Calculated properties

When CsCdH₃ (space group Pm3̄m) is calculated with DFT-PBEsol, the density of states within about 0.2 eV of the Fermi energy is 0.081 states/eV per atom, the shear modulus (VRH average) is 27.00 GPa, the polycrystalline Young's modulus (Hill) is 66.19 GPa, the elastic constant C11 is 62.67 GPa, the elastic constant C12 is 29.00 GPa and the elastic constant C44 is 37.06 GPa.

We ran PET-OMat-S+D3(BJ) (machine-learned potential) on zinc-blende ZnSe (space group F-43m) (+1% biaxial strain in the (111) plane) and found that its mean atomic volume is 23 Å³ per atom. In experiments on unstrained ZnSe (F-43m), the volume is 22.76 Å³/atom (diffraction).

We ran PBE+D3 on zinc-blende InP (uniaxially strained by -0.75% along [001]) and found that its electron effective mass is 0.05 m0. In the lab, unstrained InP (F-43m) shows an electron mass of 0.08 m_e (300 K).

We ran DFT-PBEsol on B1 BaTe (remark: without LO-TO splitting) and found that its highest optical phonon frequency at Γ is 95 1/cm.

We ran DFT (LDA) on rock-salt CaS and found that its theoretical smallest valence-to-conduction band gap at the same k-point is 2.842 eV. As measured, it has a smallest direct gap of 5.34 eV (NaCl type, single crystal, 2 K, direct gap at X point).

When L12 TiPd₃ is calculated with DFT-PBE, the enthalpy of formation is -0.6 eV atom⁻¹. As measured, TiPd3 (P63/mmc) has a formation enthalpy of -260 kJ/mol (powder, direct synthesis calorimetry).

When delta-HfN (under biaxial strain of +3% in the (001) plane) is calculated with DFT-PBEsol (remark: without LO-TO splitting), the highest optical phonon frequency at Γ is 527 1/cm.

We ran DFT (r2SCAN) on Ni3Sn-type Ti₃In and found that its density ρ is 5.968 g/cc, its nearest-neighbor distance averaged over all atoms is 2.928 Å, its unit-cell edge length a is 5.899 Å, its c lattice constant is 4.771 Å and its mean In-site bond distance (CN = 12) is 2.944 Å. Experiment gives it a = 5.85 Å (Ni3Sn type).

When NbTiN₂ (space group R3m) is calculated with DFT-PBEsol, the enthalpy of formation is -1.2 eV atom⁻¹.

We ran SevenNet-0 (machine-learned potential) on beta-NaN₃ (uniaxially strained by +3% along [112̄0]) and found that its mean atomic volume is 15 Å³ per atom.

We ran PET-OMAD-S (machine-learned potential) on hcp Sc (space group P6₃/mmc) (uniaxially strained by -4.5% along [0001]) and found that its mean atomic volume is 23 Å³ per atom. When unstrained Sc (P63/mmc) is measured, the volume is 24.97 Å³/atom (diffraction).

When cubic diamond (C) (under biaxial strain of +2% in the (001) plane) is calculated with DFT (LDA), the mean atomic volume is 6 Å³ per atom. As measured, unstrained C (Fd-3m) has a volume of 5.67 Å³/atom (313 K, diffraction).

When HgZn₂SSe₂ (space group I4̄m2) is calculated with DFT-PBEsol, the theoretical band-gap energy is 0.4 eV.

When ε-TiH₂ (space group I4/mmm) is calculated with DFT-PBEsol, the ρλ product along [001] is 13.77 10⁻¹⁶ Ω m² and the ΔE vs. fluorite phase is -2.73 meV per atom.

We ran DFT-PBEsol on rock-salt PbSe (space group Fm-3m) and found that its theoretical band-gap energy is 0.2 eV. Experimentally, it has a band gap of 0.26 eV (halite, 298 K).

We ran RPBE on Al₂BN₃ (space group I4̄m2) and found that its mean atomic volume is 9 Å³ per atom.

We ran DFT-PBEsol on B2 ScRu (space group Pm-3m) and found that its compression modulus is 157 GPa.

When rock-salt AgBr (space group Fm-3m) is calculated with GFN1-xTB (tight binding), the compression modulus is 55 GPa. As measured, it has a bulk modulus of 40.8 GPa (single crystal, 298 K, from single-crystal elastic constants).

We ran rSCAN on TaMo2B6 (space group R-3m) (remark: doubtful: the cell and its end members may not have kept one structure) and found that its enthalpy of mixing ΔH_mix from the P6/mmm end members TaB₂ and MoB₂ is -16.76 meV per atom.

We ran DFT (LDA) on Na₂HgO₂ (space group I4/mmm) and found that its enthalpy of formation is -1.3 eV atom⁻¹.

When PdAs₂ (space group Pa3̄) is calculated with PET-OMAD-S (machine-learned potential) (remark: without LO-TO splitting), the highest optical phonon frequency at Γ is 258 1/cm.

When HfZrN2 (space group P4/mmm) is calculated with PET-OMAD-S (machine-learned potential), the compression modulus is 255 GPa.

When marcasite-type FeSe₂ (space group Pnnm) is calculated with DFT-PBEsol, the theoretical smallest valence-to-conduction band gap at the same k-point is 0.906 eV.

We ran DFT (LDA) on rock-salt SrSe (space group Fm3̄m) (uniaxial [110] strain of -2.4%, laterally clamped) and found that its orientationally averaged effective hole mass (harmonic average) is 0.376 m0, its E(ε) − E(0) is 5.069 meV per atom and its uniaxial stress (+ tensile, − compressive) is -2.405 GPa.

We ran DFT-PBEsol on NaSbF₆ (space group Fm3̄m) and found that its mean atomic volume is 18 Å³ per atom. When NaSbF6 (Fm-3m) is measured, the volume is 17.13 Å³/atom (diffraction).

We ran PET-OMAD-S (machine-learned potential) on LuIn₃ (space group Pm3̄m) and found that its mean atomic volume is 23 Å³ per atom. In experiments on LuIn3 (Pm-3m), the volume is 23.59 Å³/atom (diffraction).

When ScS (space group P63/mmc) is calculated with optB88-vdW, the density of states within about 0.2 eV of the Fermi energy is 0.612 states/eV per atom and the mean Fermi velocity ⟨v_F⟩ is 3.603 10⁵ m/s.

We ran DFT (r2SCAN) on rock-salt ZrN (pressure: 2.5 GPa) and found that its theoretical band-gap energy is 0.0 eV. As measured, ZrN (NaCl type, Fm-3m) at ambient pressure has a band gap of 0 eV (a metal, no gap).

We ran DFT-PBEsol on Cs₂NiF₆ (space group Fm3̄m) and found that its lowest q = 0 optical phonon frequency ν_opt (minus sign if imaginary) is 61.46 1/cm.

We ran DFT-PBEsol on Ga₂AlNAs₂ (space group I4̄m2) (under biaxial strain of -1% in the (001) plane) and found that its lattice strain Δd/d_0 of the (001) planes is 0.998 %.

We ran revPBE on ZnO (space group F4̄3m) and found that its mean atomic volume is 13 Å³ per atom. Experimentally, ZnO (P63mc) has a volume of 11.80 Å³/atom (diffraction).

We ran DFT-PBEsol on NaAlSi (space group P4/nmm) (under biaxial strain of +2% in the (001) plane) (remark: doubtful) and found that its ρλ product along [001] is 824.3 10⁻¹⁶ Ω m².